In7GaP2As6 (Pmm2), +2% biaxial strain in the (001) plane by DFT-r2SCAN (remark: doubtful: the gap is so narrow that the bands may be crossed or inverted) -> calculated direct band gap 0.122 eV
Cd2MnReO6 (Fm-3m) by DFT-r2SCAN (remark: doubtful) -> ΔHf -1.38 eV atom⁻¹
TaHf7 (I4/mmm) by DFT-r2SCAN -> lowest optical phonon frequency at Γ (imaginary shown as negative) -64.29 cm^-1
TiWO5 (Pmc2_1), uniaxially strained by +0.75% along [100] by DFT-PBEsol -> CBM effective mass 1.01 m0
BaAg2PbSSe3 (Cm) by DFT-r2SCAN -> density of states within about 0.2 eV of the Fermi energy 0.543 states/eV per atom
CuRuAl12 (R-3) by DFT-PBEsol -> mean atomic volume 15.2 Å3/atom
SnSi4CGe4 (I-4m2), strained +4.5% in shear between [110] and [001] by TM -> calculated bandgap energy 0.00 eV
wurtzite MgSe, uniaxially strained by -2.25% along [11-20] by TASK -> hole conductivity effective mass (directional harmonic mean) 0.867 m0
MgTe (Fm-3m), -0.5% uniaxial strain along [001] by M11 -> calculated direct band gap 7.818 eV, median of the optical transition energies 10.38 eV [expt.: unstrained MgTe (zincblende, F-43m): band gap 3.4 eV (direct, low temperature)]
Co8Ga (I4/mmm) by DFT-r2SCAN -> density of states within about 0.2 eV of the Fermi energy 0.624 states/eV per atom, spin polarization P close to the Fermi level -60.21 %, highest spin moment of any atom 1.809 μ_B
C6H6AlIO2 (P-1) by HSE06+D3 -> a 5.278 Å, lattice parameter b 7.699 Å, unit-cell edge length c 10.24 Å, theoretical density 2.196 g/cm^3, average nearest-neighbour interatomic distance 1.200 Å
Mn2HfTeO8 (Cmmm) by DFT-PBEsol -> bulk modulus B0 206 GPa
Bi2Te3-type In2Te3 (R-3m), strained +6.75% in shear between [1-100] and [11-20] by r2SCAN+D3(BJ) -> average nearest-neighbour interatomic distance 2.890 Å, min. Te–1NN distance 2.848 Å, maximum distance from Te to its first-shell neighbors 3.247 Å
CaPAsO6 (P312) by SevenNet-0 (machine-learned potential) -> Voigt–Reuss–Hill shear modulus 68.61 GPa, E_VRH 174.2 GPa, C11 305.0 GPa, C12 112.5 GPa, C13 55.44 GPa, C33 158.2 GPa
InTlBr6 (R-3) by DFT-r2SCAN -> theoretical density 5.381 g/cm^3, average nearest-neighbour interatomic distance 2.716 Å, a 6.777 Å, unit-cell edge length c 18.59 Å, mean Br-site bond distance (CN = 2) 2.751 Å
C6H3I3 (P2_12_12_1), under 6 GPa by r2SCAN+D3(BJ) -> mean atomic volume 14.4 Å3/atom [expt.: C6H3I3 (P212121) at ambient pressure: volume 18.62 Å³/atom (161 K, diffraction)]
CaMn2O8 (P-3m1) by LAK (remark: doubtful: it includes the strain energy of another functional's geometry) -> ΔHf -1.56 eV atom⁻¹
Sr12Si3GeO4 (Pm), uniaxially strained by +3% along [001] by CAM-B3LYP -> calculated bandgap energy 3.30 eV
ZrSnPt2Se8 (Pm) by PBE0 -> calculated bandgap energy 1.87 eV
NbPt4Se8Te2 (P3m1), at 0.5 GPa by PBEsol+DMFT -> largest long-lived d-shell local moment in the paramagnetic state 0.299 μ_B, highest instantaneous on-site magnetic moment of the d electrons 1.770 μ_B, quasiparticle mass enhancement 1/Z 1.125
CaGaAsO (P6_3mc) by DFT-HSE06 -> mean atomic volume 19.0 Å3/atom
Fe5CoPd2Ni2 (P4/mmm), (001)-plane biaxial strain: -2% by DFT-HSE06 (remark: doubtful: the cell isn't fully relaxed) -> density of states within about 0.2 eV of the Fermi energy 0.321 states/eV per atom, spin polarization P close to the Fermi level -32.92 %, highest spin moment of any atom 3.534 μ_B, energy relative to the unstrained structure 2.830 meV/atom, mean in-plane stress σ∥ (positive = tensile) -1.455 GPa
AgCd2InSe4 (I-42m) by DFT-r2SCAN (remark: without LO-TO splitting) -> highest-frequency Γ mode without LO–TO splitting 205 cm^-1
Au3Ni4 (C2/m) by PET-OMat-S (machine-learned potential) -> Voigt–Reuss–Hill shear modulus 43.78 GPa, E_VRH 120.8 GPa, Hill-averaged Poisson ratio 0.380, longitudinal wave velocity of the polycrystalline aggregate 3.998 km s⁻¹, S-wave velocity of the polycrystalline material 1.759 km s⁻¹, Debye temperature ΘD from the average sound velocity 246.2 K